formula & space group & case & method & remark & result & observed \\
\hline
Al3GaN4 & Pm-3m & neutral N-on-Al antisite, 32-atom cell & HSE06@PBE & - & calculated widest gap near the Fermi level 2.405 eV; calculated gap between filled and empty levels 2.405 eV & Al0.75Ga0.25N (alloy, wurtzite, P63mc): band gap 5.25 eV (film, 300 K, deep-UV photoluminescence) \\
As$_3$GaIn$_2$ & I$\bar{4}$m2, No. 119 & neutral point defect V$_{As}$ (next to 2 Ga and 2 In), 30-atom cell & DFT (PBEsol) & - & calculated widest gap near the Fermi level 0.522 eV; calculated gap between filled and empty levels 0.000 eV & - \\
ordered Ge$_{0.5}$Si$_{0.5}$O$_2$ & P2$_1$/c, No. 14 & - & DFT (PBE) & - & calculated widest gap near the Fermi level 2.864 eV; calculated gap between filled and empty levels 2.864 eV & - \\
ordered Hf$_{0.75}$Zr$_{0.25}$O$_2$ & P$\bar{4}$2m, No. 111 & point defect Sc$_{Hf}$ (site 2 of 2), 1 in 6 & HSE06 hybrid DFT & - & calculated widest gap near the Fermi level 5.599 eV; calculated gap between filled and empty levels 0.000 eV; largest spin moment on one atom 0.078 μB & - \\
MnS & R$\bar{3}$m, No. 166 & neutral point defect V$_{Mn}$, 28-atom cell & DFT (PBEsol) & doubtful: the moment doesn't fit the electron count, so bands are partly filled on this k-mesh & calculated widest gap near the Fermi level 0.353 eV; calculated gap between filled and empty levels 0.000 eV & - \\
BaS$_2$ & C2/c, No. 15 & neutral point defect V$_{Ba}$, 24-atom cell & DFT (PBE) & - & calculated widest gap near the Fermi level 1.396 eV; calculated gap between filled and empty levels 0.000 eV & BaS2 (C2/c): band gap 2.72 eV (nanostructure, diffuse reflectance) \\
Ba$_3$Mo$_4$O$_{16}$Sr & P1, No. 1 & neutral point defect V$_{O}$ (site 7 of 16), 24-atom cell & r2SCAN+rVV10 & - & calculated widest gap near the Fermi level 2.616 eV; calculated gap between filled and empty levels 1.662 eV & - \\
GeSi$_2$ & P3m1, No. 156 & point defect Al$_{Si}$ (next to 4 Si), 1 in 16 & DFT (PBE) & - & calculated widest gap near the Fermi level 0.457 eV; calculated gap between filled and empty levels 0.000 eV & - \\
ordered Mg$_{0.25}$Zn$_{0.75}$O & Amm2, No. 38 & neutral point defect V$_{Zn}$ (site 2 of 2), 32-atom cell & r2SCAN meta-GGA & - & calculated widest gap near the Fermi level 1.579 eV; calculated gap between filled and empty levels 0.000 eV & Mg0.25Zn0.75O (alloy, P63mc): band gap 3.83 eV (film, optical absorption) \\
Sc2F3Br3 & - & sheet & HSE03 & - & calculated widest gap near the Fermi level 4.219 eV; calculated gap between filled and empty levels 4.219 eV & - \\
half-Heusler BiLiMg & - & neutral point defect V$_{Mg}$, 24-atom cell & HSE06 hybrid DFT & doubtful: the moment doesn't fit the electron count, so bands are partly filled on this k-mesh & calculated widest gap near the Fermi level 0.879 eV; calculated gap between filled and empty levels 0.000 eV; net spin moment of the cell 0.750 μB; largest spin moment on one atom 0.131 μB & undoped BiLiMg (antifluorite type, F-43m): band gap 0.4 eV \\
KLi$_2$NaSe$_2$ & P4mm, No. 99 & point defect Br$_{Se}$ (site 1 of 2), 1 in 8 & DFT-LDA & - & calculated widest gap near the Fermi level 1.708 eV; calculated gap between filled and empty levels 0.000 eV & - \\
GeHfO$_8$Sn$_2$ & Immm, No. 71 & point defect Al$_{Sn}$, 1 in 4 & r2SCAN meta-GGA & - & calculated widest gap near the Fermi level 2.505 eV; calculated gap between filled and empty levels 0.000 eV & - \\
Hf2ZrSe6 & P-3m1 & - & PBEsol0 & - & calculated widest gap near the Fermi level 1.382 eV; calculated gap between filled and empty levels 1.382 eV & - \\
ordered RbCl$_{0.5}$I$_{0.5}$ & P4/mmm, No. 123 & point defect Se$_{Cl}$, 1 in 8 & HSE06@PBE & - & calculated widest gap near the Fermi level 2.820 eV; calculated gap between filled and empty levels 1.608 eV; net spin moment of the cell 1 μB; largest spin moment on one atom 0.312 μB & - \\
Al4As3P & P-43m & Pb substituting for Al, 1 in 16 & DFT (PBEsol) & - & calculated widest gap near the Fermi level 0.767 eV; calculated gap between filled and empty levels 0.000 eV & - \\
ordered In$_{0.5}$Ga$_{0.5}$N & P3m1, No. 156 & under +0.75% of biaxial strain in the (0001) plane (on the ordered crystal's own axes) & LAK & - & calculated widest gap near the Fermi level 1.157 eV; calculated gap between filled and empty levels 1.157 eV & In0.5Ga0.5N (alloy, wurtzite, P63mc): band gap 1.75 eV (film, 295 K, optical absorption) \\
HfSnS4 & P-3m1 & - & PBE0 & - & calculated widest gap near the Fermi level 2.429 eV; calculated gap between filled and empty levels 2.429 eV & - \\
MgZnO2 & P3m1 & - & HSE06 hybrid DFT & - & calculated widest gap near the Fermi level 3.502 eV; calculated gap between filled and empty levels 3.502 eV & Mg0.5Zn0.5O (alloy): band gap 4.5 eV (film, metastable solid solution) \\
ordered Sn$_{0.2}$Si$_{0.8}$C & R3m, No. 160 & neutral point defect V$_{C}$ (site 4 of 5), 40-atom cell & PBE0 & - & calculated widest gap near the Fermi level 1.229 eV; calculated gap between filled and empty levels 1.229 eV & - \\
GeO$_8$Zr$_3$ & I$\bar{4}$2m, No. 121 & - & HSE06@PBE & - & calculated widest gap near the Fermi level 6.034 eV; calculated gap between filled and empty levels 6.034 eV & - \\
I$_4$MgPb & P$\bar{3}$m1, No. 164 & neutral point defect V$_{Pb}$, 24-atom cell & PBE+D3 & - & calculated widest gap near the Fermi level 2.530 eV; calculated gap between filled and empty levels 0.000 eV & - \\
ordered In$_{0.5}$Ga$_{0.5}$S & P$\bar{3}$m1, No. 164 & point defect As$_{S}$ (next to 3 Ga), 25% As & HSEsol & - & calculated widest gap near the Fermi level 0.310 eV; calculated gap between filled and empty levels 0.000 eV & - \\
BN & P-6m2 & C substituting for N (site 1 of 2), 1 in 18 & HSE06@PBE & - & calculated widest gap near the Fermi level 3.212 eV; calculated gap between filled and empty levels 1.593 eV; largest spin moment on one atom 0.177 μB & undoped BN (P-6m2): optical gap 6.04 eV (deep-UV cryogenic micro-photoluminescence of the exciton) \\